DFT results

We ran rev-vdW-DF2 on HfTiVS₆ [#149] and found that its density of states N(E) averaged over approximately E_F ± 0.2 eV is 0.508 states/eV per atom, its spin polarization near E_F is 83.78 % and its highest spin moment of any atom is 0.938 μB.
When CaScSb2 [I4/mmm] (+1.2% biaxial strain in the (001) plane) is calculated with r2SCAN+rVV10, the density of states N(E) averaged over approximately E_F ± 0.2 eV is 0.688 states/eV per atom, the energy difference ΔE with respect to the unstrained lattice is 1.982 meV per atom and the average in-plane stress (tensile positive) is 1.067 GPa.
When NiSiP2 [P-4m2] is calculated with DFT-LDA, the density of states N(E) averaged over approximately E_F ± 0.2 eV is 0.391 states/eV per atom and the average electron speed at the Fermi level is 5.343 10⁵ m/s.
When Bi2Te3-type In₂Te₃ [#166] (+6.75% shear deformation between [11̄00] and [112̄0]) is calculated with r2SCAN+D3(BJ), the density of states N(E) averaged over approximately E_F ± 0.2 eV is 0.259 states/eV per atom, the energy difference ΔE with respect to the unstrained lattice is 10.61 meV per atom and the stress in shear is 1.617 GPa.
We ran BEEF-vdW on MnAu₄Mg₃ [#139] and found that its density of states N(E) averaged over approximately E_F ± 0.2 eV is 0.344 states/eV per atom, its spin polarization near E_F is -12.61 % and its highest spin moment of any atom is 4.014 μB.
We ran HSE on Au₂GaSn₂ [#36] (-2.4% uniaxial deformation along [010]) and found that its density of states N(E) averaged over approximately E_F ± 0.2 eV is 0.218 states/eV per atom, its energy difference ΔE with respect to the unstrained lattice is 2.866 meV per atom and its uniaxial normal stress (compression negative) is -1.576 GPa.
We ran HSE on MnRhCoSi [#216] ((001) biaxial strain, ε = -3%) and found that its density of states N(E) averaged over approximately E_F ± 0.2 eV is 0.200 states/eV per atom, its spin polarization near E_F is 71.54 % and its highest spin moment of any atom is 3.764 μB.
When Te3Se4 [C2/m] (at 3 GPa) is calculated with r2SCAN+D3(BJ), the density of states N(E) averaged over approximately E_F ± 0.2 eV is 0.158 states/eV per atom.
We ran GGA-PBEsol on D03 Fe₃Ge ((110) biaxial strain, ε = -1%) and found that its density of states N(E) averaged over approximately E_F ± 0.2 eV is 0.764 states/eV per atom, its average electron speed at the Fermi level is 2.659 10⁵ m/s, its spin polarization near E_F is -18.98 %, its highest spin moment of any atom is 2.509 μB and its average in-plane stress (tensile positive) is -4.456 GPa. When unstrained Fe3Ge (Pm-3m) is measured, the ordered moment is 2.2 μB (for Fe, magnetization and Mossbauer spectroscopy).
We ran rev-vdW-DF2 on HfSTe [#39] and found that its density of states N(E) averaged over approximately E_F ± 0.2 eV is 0.255 states/eV per atom.
When In₂NBi [#129] is calculated with AM05, the density of states N(E) averaged over approximately E_F ± 0.2 eV is 0.423 states/eV per atom.
We ran TPSS on TiNbTe [#129] (same cell size and shape as TiNbSe) and found that its density of states N(E) averaged over approximately E_F ± 0.2 eV is 0.748 states/eV per atom.
We ran GGA-PBEsol on Hg5Se2Te3 [Immm] and found that its density of states N(E) averaged over approximately E_F ± 0.2 eV is 0.547 states/eV per atom.
When HfCuGa₂ [#63] is calculated with HSE12, the density of states N(E) averaged over approximately E_F ± 0.2 eV is 0.327 states/eV per atom.
When AlNb₄Mo₅ [#123] is calculated with r²SCAN, the density of states N(E) averaged over approximately E_F ± 0.2 eV is 0.757 states/eV per atom.
We ran GGA-PBEsol on NbRuIrCu [#47] (+2.4% (001) biaxial strain, out-of-plane dimension fixed) and found that its density of states N(E) averaged over approximately E_F ± 0.2 eV is 0.939 states/eV per atom, its average electron speed at the Fermi level is 2.856 10⁵ m/s, its energy difference ΔE with respect to the unstrained lattice is 26.70 meV per atom and its average in-plane stress (tensile positive) is 12.53 GPa.
We ran GGA-PBEsol on Zr₂CoPtSi₂ [#12] and found that its density of states N(E) averaged over approximately E_F ± 0.2 eV is 0.485 states/eV per atom, its G_VRH is 113.8 GPa, its polycrystalline Young's modulus (Hill) is 285.8 GPa, its Poisson's ratio (Hill) is 0.255, its longitudinal sound speed in the polycrystalline material is 6.231 km/s and its S-wave velocity of the polycrystalline material is 3.571 km/s.
We ran DFT-LDA on AgCu₂PbSe₄ [#121] and found that its density of states N(E) averaged over approximately E_F ± 0.2 eV is 0.537 states/eV per atom.
We ran DFT-LDA on L12 Cu3Au [Pm-3m] and found that its density of states N(E) averaged over approximately E_F ± 0.2 eV is 0.273 states/eV per atom, its G_VRH is 57.53 GPa, its polycrystalline Young's modulus (Hill) is 157.0 GPa, its C11 is 227.1 GPa, its C12 is 176.5 GPa and its C44 is 98.77 GPa. Measurements on it find a C11 of 187 GPa (L1_2, single crystal, 298 K), a C12 of 138.3 GPa (fcc, single crystal, ordered) and a C44 of 66.3 GPa (single crystal). Measurements on Cu3Au (fcc, Fm-3m) find a Young's modulus of 114.74 GPa (polycrystal).
When Pd₇Al₃ [#12] is calculated with vdW-DF3-opt2, the density of states N(E) averaged over approximately E_F ± 0.2 eV is 0.301 states/eV per atom.
We ran LDA (VWN) on Fe₃Si [#225] (-1.2% uniaxial deformation along [001]) and found that its density of states N(E) averaged over approximately E_F ± 0.2 eV is 1.077 states/eV per atom, its average electron speed at the Fermi level is 1.707 10⁵ m/s, its spin polarization near E_F is 32.01 % and its highest spin moment of any atom is 2.396 μB. Experiment gives unstrained Fe3Si (Cu2MnAl type, Fm-3m) an ordered moment of 2.15 μB (for Fe, Fe II site).
When Ta₂CrMn [#225] is calculated with WC, the density of states N(E) averaged over approximately E_F ± 0.2 eV is 0.770 states/eV per atom and the average electron speed at the Fermi level is 3.928 10⁵ m/s.
When Pt₇Ni [#225] (under uniaxial strain of -3% in the [111] direction, other dimensions fixed) is calculated with r²SCAN, the density of states N(E) averaged over approximately E_F ± 0.2 eV is 1.395 states/eV per atom, the spin polarization near E_F is -29.74 % and the highest spin moment of any atom is 1.087 μB.
When EuPt [P63/mmc] is calculated with PBEsol+U+SOC, the density of states N(E) averaged over approximately E_F ± 0.2 eV is 0.399 states/eV per atom, the highest spin moment of any atom is 6.704 μB and the largest absolute orbital contribution to an atom's magnetic moment is 0.066 μB.
When ZrSi2-type HfGe₂ (+3% uniaxial deformation along [100]) is calculated with r²SCAN, the density of states N(E) averaged over approximately E_F ± 0.2 eV is 0.269 states/eV per atom, the energy difference ΔE with respect to the unstrained lattice is 7.763 meV per atom and the uniaxial normal stress (compression negative) is 4.810 GPa.
We ran N12 on Si₅C₃ [#115] (under an applied pressure of 1.5 GPa) (remark: doubtful) and found that its density of states N(E) averaged over approximately E_F ± 0.2 eV is 0.260 states/eV per atom.
We ran r²SCAN on NbMoIr2Co4 [Amm2] and found that its density of states N(E) averaged over approximately E_F ± 0.2 eV is 0.462 states/eV per atom, its spin polarization near E_F is -7.46 %, its G_VRH is 135.6 GPa, its polycrystalline Young's modulus (Hill) is 345.2 GPa, its highest spin moment of any atom is 1.265 μB and its Poisson's ratio (Hill) is 0.273.
We ran GGA-PBEsol on La₄SnPTe₂ [#10] and found that its density of states N(E) averaged over approximately E_F ± 0.2 eV is 0.381 states/eV per atom.
We ran r²SCAN on Cu₃AsSe₄ [#6] and found that its density of states N(E) averaged over approximately E_F ± 0.2 eV is 0.600 states/eV per atom.
When NiRhPdGa [#216] is calculated with OFR2, the density of states N(E) averaged over approximately E_F ± 0.2 eV is 0.995 states/eV per atom, the average electron speed at the Fermi level is 1.908 10⁵ m/s, the spin polarization near E_F is -73.17 % and the highest spin moment of any atom is 0.676 μB.
When GdC2 [C2/c] is calculated with HSE12s, the density of states N(E) averaged over approximately E_F ± 0.2 eV is 0.232 states/eV per atom, the spin polarization near E_F is -0.04 % and the highest spin moment of any atom is 7.008 μB.
When MgLa2Cu3Al4 [P-4m2] is calculated with DFT-LDA, the density of states N(E) averaged over approximately E_F ± 0.2 eV is 0.726 states/eV per atom.